Computed values

* cubic SrSnO3 in Pm-3m: DFT (r2SCAN) (remark: without LO-TO splitting) top zone-centre optical mode 703 cm⁻¹
* orthorhombic Cs₂AgNbS₄ in Fddd: HSEsol (remark: without LO-TO splitting) top zone-centre optical mode 453 cm⁻¹
* rhombohedral Cu₃TaTe₃S in R3m: r²SCAN+rVV10 (remark: without LO-TO splitting) top zone-centre optical mode 398 cm⁻¹
* LiCrMo2O8 in P-1: r²SCAN+U (remark: without LO-TO splitting) top zone-centre optical mode 993 cm⁻¹
* tetragonal Sr₂NiWO₆ in I4/m: r²SCAN+U (remark: without LO-TO splitting) top zone-centre optical mode 853 cm⁻¹ [experiment: highest zone-centre phonon = 850 cm⁻¹ (powder, Raman)]
* rhombohedral Sb₂TeS₂ in R3m: r²SCAN+rVV10 (remark: without LO-TO splitting) top zone-centre optical mode 251 cm⁻¹
* orthorhombic Ta₃O₇F in Cmm2: r²SCANh (remark: without LO-TO splitting) top zone-centre optical mode 908 cm⁻¹
* B3 CaTe: r²SCAN+rVV10 (remark: without LO-TO splitting) top zone-centre optical mode 182 cm⁻¹